Q: What does HSE06 give for monoclinic Ga₂Ge₂O₇ (C2/c)?
A: The formation energy is -1.80 eV/atom.

Q: What does r2SCAN give for rhombohedral MoAg₆Cl₁₂ (R3̄)?
A: The formation energy is -0.75 eV/atom.

Q: What does r2SCAN give for MnPtAsO6 (P-31c)?
A: The formation energy is -1.25 eV/atom.

Q: What does r2SCAN give for La3OsSi2 (Pnma)?
A: The formation energy is -0.63 eV/atom.

Q: What does r²SCAN+D4 give for triclinic RhSb₂ (P1̄)?
A: The formation energy is -0.32 eV/atom.

Task: estimate the r2SCAN result for cubic Rh₆La₂B (Fm3̄m).
Answer: formation energy -0.62 eV/atom

Q: What does r2SCAN give for rhombohedral CeSrO₃ (R3c)?
A: The formation energy is -3.41 eV/atom.
Experimentally, CeSrO3 (Pnma) has a formation enthalpy of -1687 kJ/mol, or -3.497 eV/atom (298.15 K, solution calorimetry in HCl + KI).

Task: estimate the r2SCAN result for Si3As4 (P-43m).
Answer: formation energy -0.05 eV/atom

Task: estimate the r2SCAN result for tetragonal Pd₈Pu (I4/mmm).
Answer: formation energy -0.38 eV/atom

Q: What does HSE06 give for triclinic CdGe₂O₅ (P1̄)?
A: The formation energy is -1.57 eV/atom.

Task: estimate the r²SCAN+rVV10 result for orthorhombic MgSiN₂ (Pna2₁).
Answer: formation energy -1.42 eV/atom

Q: What does r²SCAN+rVV10 give for tetragonal ZnBaPF (P4/nmm)?
A: The formation energy is -2.13 eV/atom.

Q: What does r2SCAN give for GdMo2SiC (Cmcm)?
A: The formation energy is -0.46 eV/atom.

Task: estimate the r²SCAN+U result for orthorhombic LaTiO3 (Pnma).
Answer: formation energy -3.58 eV/atom

Task: estimate the r²SCAN+rVV10 result for monoclinic SnOHBr (C2/m).
Answer: formation energy -1.08 eV/atom

Q: What does r²SCANh give for monoclinic Al₂InP₃ (Cc)?
A: The formation energy is -0.64 eV/atom.

Task: estimate the r2SCAN result for BiTiRuO6 (P312).
Answer: formation energy -1.92 eV/atom

Q: What does r2SCAN give for orthorhombic CoSc₃C₄ (Immm)?
A: The formation energy is -0.54 eV/atom.

Task: estimate the HSE06 result for tetragonal BiNdO₂Cl₂ (P4mm).
Answer: formation energy -2.23 eV/atom

Task: estimate the r2SCAN result for rhombohedral GaScO₃ (R3̄).
Answer: formation energy -2.92 eV/atom

Q: What does r2SCAN give for tetragonal HfScSb (P4/nmm)?
A: The formation energy is -0.76 eV/atom.

Task: estimate the r2SCAN result for cubic PdFe₃ (Fm3̄m).
Answer: formation energy 0.02 eV/atom

Q: What does r2SCAN give for orthorhombic Zr₃GeC (Cmcm)?
A: The formation energy is -0.91 eV/atom.

Q: What does r2SCAN give for omega-Al₇Cu₂Rh?
A: The formation energy is -0.40 eV/atom.